{"compound": "La2GaSe", "space_group": "R-3m", "method": "r2SCAN meta-GGA", "(ρλ)_c [10⁻¹⁶ Ω m²]": 46.75}
{"compound": "Ca3Sc4O9", "space_group": "R3", "method": "r2SCAN meta-GGA", "static dielectric constant": 17}
{"compound": "L12 InPt3", "space_group": "Pm-3m, #221", "system": "+0.8% biaxial strain in the (111) plane", "method": "PET-OMAD-S (machine-learned potential)", "E_strained − E_unstrained [meV per atom]": 1.919, "average in-plane normal stress (+ tensile, − compressive) [GPa]": 2.373}
{"compound": "MgTaRu2", "space_group": "P4/mmm", "method": "MACE-MPA-0 (machine-learned potential)", "volume [Å^3/atom]": 16}
{"compound": "CdBa2TeO6", "space_group": "R-3, #148", "system": "+2.4% biaxial strain in the (0001) plane", "method": "HSE06 hybrid DFT", "calculated min. direct gap [eV]": 2.767, "experiment": "unstrained CdBa2TeO6 (I4/m): band gap 3.3 eV (powder, diffuse reflectance)"}
{"compound": "PtLaI", "space_group": "P-3m1, #164", "system": "+2.25% biaxial strain in the (0001) plane, other dimensions held", "method": "rVV10", "remark": "without LO-TO splitting", "highest phonon wavenumber at q = 0 (without LO–TO splitting) [1/cm]": 155}
{"compound": "Zn4Hg2Se3Te3", "space_group": "P3m1, #156", "method": "DFT (PBEsol)", "elastic stiffness c44 [GPa]": 17.95, "Poisson's ratio (Hill)": 0.329, "longitudinal wave velocity of the polycrystalline aggregate [km/s]": 3.459, "transverse sound velocity v_t of the polycrystalline aggregate [km/s]": 1.747, "Debye temperature Θ_D from the average sound velocity [K]": 193.9}
{"compound": "AlZr2Mg2", "space_group": "I4/mmm, #139", "method": "MACE-MPA-0 (machine-learned potential)", "G_H [GPa]": 37.78, "Hill-averaged Young's modulus [GPa]": 95.29, "elastic stiffness c11 [GPa]": 123.0, "elastic stiffness c12 [GPa]": 40.50, "elastic stiffness c13 [GPa]": 50.56, "elastic stiffness c33 [GPa]": 78.60}
{"compound": "ordered Ga0.75Al0.25P0.25As0.75", "space_group": "R3m, #160", "system": "at 6 GPa", "method": "HSE06 hybrid DFT", "unit-cell parameter a [Å]": 3.891, "cell parameter along the c axis [Å]": 38.14, "volumetric mass density [g/cm^3]": 4.901, "mean nearest-neighbor separation [Å]": 2.369, "shortest As–neighbor distance in the first coordination shell [Å]": 2.389, "d_max from As to its first coordination shell [Å]": 2.406}
{"compound": "NaAgF2", "space_group": "P21/m", "system": "+2% uniaxial strain along [100]", "method": "evGW@r2SCAN", "calculated min. direct gap [eV]": 4.924}
{"compound": "ordered In0.5Al0.25Ga0.25Te", "space_group": "I-42m, #121", "method": "BEEF-vdW", "calculated min. direct gap [eV]": 0.206}
{"compound": "Tl3SbSe3", "space_group": "R3m, #160", "method": "DFT-LDA", "electron band mass [m_0]": 0.23}